* Mg2Pd5Ag3Au2 (Cm), at 5 GPa: LAK density of states within about 0.4 eV of the Fermi level 0.310 states/eV per atom
* Mo2S2SeTe (P3m1): r²SCAN+D3(BJ) lattice constant a 3.289 Å, lattice constant c 12.88 Å, density 6.369 g/cm³, mean distance to the nearest neighbour 2.482 Å, shortest distance from Te to its first shell of neighbours 2.700 Å, longest distance from Te to its first shell of neighbours 2.700 Å
* antifluorite K2ReCl6 (Fm-3m, No. 225), +3% [001] uniaxial strain: HSE06 (remark: not the ground state) volume 28.1 Å³/atom; vs experiment: unstrained K2ReCl6 (Fm-3m): volume = 26.64 Å³/atom (diffraction)
* tetragonal Mg2HfPb (P4/mmm, No. 123): PET-OMAD-S (machine-learned potential) volume 21.5 Å³/atom
* monoclinic Nb8Ni3Ru (C2/m, No. 12): MACE-MPA-0 (machine-learned potential) bulk modulus 196 GPa
* Be2CuScTe4 (I-42m): PBEsol (remark: without LO-TO splitting) top optical phonon 459 cm-1
* tetragonal Fe5Co2Pd (I-4m2, No. 119), +1% (001) biaxial strain: PBEsol lattice constant a 4.035 Å, lattice constant c 11.56 Å, density 8.888 g/cm³, mean distance to the nearest neighbour 2.452 Å, shortest distance from Pd to its first shell of neighbours 2.515 Å, longest distance from Pd to its first shell of neighbours 2.894 Å
* tetragonal ordered Hf0.75Zr0.25O2 (I-42m, No. 121), (001) in-plane biaxial strain of +2%, no out-of-plane cell relaxation: HSE06@PBE calculated band gap 6.10 eV
* cubic Ti3Ge (Pm-3n, No. 223): PBEsol Poisson's ratio (Hill average) 0.309, longitudinal speed of sound in a polycrystal 6.080 km/s, transverse speed of sound in a polycrystal 3.196 km/s, elastic Debye temperature 426.9 K
* orthorhombic C4H6Se2 (Fdd2, No. 43): rVV10 volume 13.2 Å³/atom
* orthorhombic C18Br6 (Fdd2, No. 43), at a pressure of 3 GPa: r²SCAN+D3(BJ)-ATM volume 16.6 Å³/atom; vs experiment: C18Br6 (Fdd2) at ambient pressure: volume = 19.28 Å³/atom (150 K, diffraction)
* tetragonal TaIr3Al2 (P4/mmm, No. 123): WC calculated band gap 0.00 eV
* tetragonal Rh8Fe (I4/mmm, No. 139): WC net moment 0.20 μB/atom
* tetragonal AgCu3 (P4/nmm, No. 129): WC density of states within about 0.2 eV of the Fermi level 0.291 states/eV per atom
* hanawaltite (Hg7O3Cl2), -2% (001) biaxial strain: CHGNet 0.3.0 (machine-learned potential) (remark: without LO-TO splitting) top optical phonon 395 cm-1
* K3CuS2 (I41/amd): HSE06 mean electron mass 0.42 m_e